DFT results

crystal	symmetry	case	method	result	expt.
Ni4InSb	#187	(11-20) surface, d_slab = 8.4 Å	DFT (LDA)	mean nearest-neighbor separation 2.467 angstrom; slab thickness d between the centres of the outermost atoms 6.963 angstrom; shortest interatomic distance 2.392 angstrom	-
CaCdBr4	#12	-	DFT (LDA)	computed minimum direct energy gap 2.779 eV	-
IrPt2NiSi4	#6	-	DFT (r2SCAN)	density of states within about 0.4 eV of the Fermi energy 0.249 states/eV per atom	-
2H-WSSe	P63mc	-	DFT (LDA)	electron band mass 0.46 m0	-
RbLaO2	R-3m	neutral Rb vacancy, 28-atom cell	PBE+D4	computed largest Eg near the Fermi energy 3.638 eV; computed highest occupied to lowest unoccupied eigenvalue gap 0.000 eV	-
Sc2TiSiO7	Cm	(010) surface, 13.0 Å film	hybrid DFT (HSE06)	E_vac − E_CBM 1.69 eV	-
titanium orthosilicate (TiSiO4)	#65	(100) surface, d_slab = 12.5 Å	PBEsol+U	valence band maximum below the vacuum level 7.69 eV	-
CaRbF3	#221	-	DFT-PBE	computed energy band gap 6.41 eV	band gap 10.8 eV (perovskite, impurity luminescence excitation spectrum)
CsNiCl3-type caesium cadmium bromide	-	(10-10) surface, d_slab = 19.8 Å	DFT-PBE	E_vac − E_CBM 2.71 eV	-
Ti6BGaSi	#174	-	DFT-PBE	mixing energy relative to Ti6BSi2 and Ti6BGa2 in the P-62m structure 0.372 meV/atom	-
ZrReSi	#157	neutral Re vacancy, 27 atoms/cell	DFT (r2SCAN)	mean outward NN displacement Δr around the defect -0.016 angstrom; maximum displacement of a host atom from its unrelaxed position 0.120 angstrom	-
wurtzite BP	P63mc	(10-10) surface, 8.3 Å film	DFT (r2SCAN)	computed minimum direct energy gap 1.986 eV	BP (F-43m): smallest direct gap 4.25 eV (film, photo- and electroreflectance)